First-principles data

B2 ScRu (space group Pm-3m), at 6 GPa by TPSS → volume 15.7 Å³ per atom; vs measured: ScRu (Pm-3m) at ambient pressure: volume 16.43 Å³/atom (diffraction)
Si (space group #221), pressure: 10 GPa by PET-OMAD-S (machine-learned potential) → volume 14.6 Å³ per atom; vs measured: Si (Fd-3m) at ambient pressure: volume 20.02 Å³/atom (298 K, diffraction)